First-principles data

DFT-HSE06 gives V_Zn× in CdZnO2 [P-4m2, No. 115] (32-atom simulation cell) a theoretical widest gap near the Fermi level of 1.180 eV, a theoretical gap between filled and empty levels of 0.000 eV and a largest spin moment on one atom of 0.356 μB. r2SCAN+rVV10 predicts that S_W× in WMoS2Se2 [Cm, No. 8] (36-atom simulation cell) (remark: doubtful: the moment doesn't fit the electron count, so bands are partly filled on this k-mesh) has a theoretical widest gap near the Fermi level of 0.425 eV and a theoretical gap between filled and empty levels of 0.000 eV. Experimentally, WMoS2Se2 (alloy, P63/mmc) has an optical gap of 1.74 eV (nanostructure, UV-Vis absorbance). DFT-PBE gives Sn_Se× in a sheet of Sn2SeS3 (36-atom simulation cell) a theoretical widest gap near the Fermi level of 0.563 eV and a theoretical gap between filled and empty levels of 0.563 eV. PW91 predicts that V_C× (next to 3 Ga and 1 Nb) in GaNbC2 [P63mc, No. 186] (32-atom simulation cell) has a theoretical widest gap near the Fermi level of 0.238 eV and a theoretical gap between filled and empty levels of 0.000 eV. DFT-PBE predicts that a neutral S-on-Pt antisite in SnPtS3Se [Ima2] (24-atom cell) has a theoretical widest gap near the Fermi level of 0.592 eV and a theoretical gap between filled and empty levels of 0.592 eV. DFT (LDA) gives wurtzite SiGe a theoretical widest gap near the Fermi level of 0.325 eV and a theoretical gap between filled and empty levels of 0.325 eV. In experiments on Si0.5Ge0.5 (alloy, amorphous), the optical gap is 1.43 eV (film, hydrogenated a-Si,Ge:H, about 50 at.% Ge, magnetron sputtered, Tauc plot). HSE06@PBE predicts that Ga3AlAs4 [Amm2, No. 38] has a theoretical widest gap near the Fermi level of 1.145 eV and a theoretical gap between filled and empty levels of 1.145 eV. In the lab, Ga0.75Al0.25As (alloy, F-43m) shows a band gap of 1.81 eV (film, 300 K, direct, reflectivity). DFT-r2SCAN predicts that Cl_S in a sheet of MoS2 (1/24 substitution) has a theoretical widest gap near the Fermi level of 1.498 eV and a theoretical gap between filled and empty levels of 0.000 eV.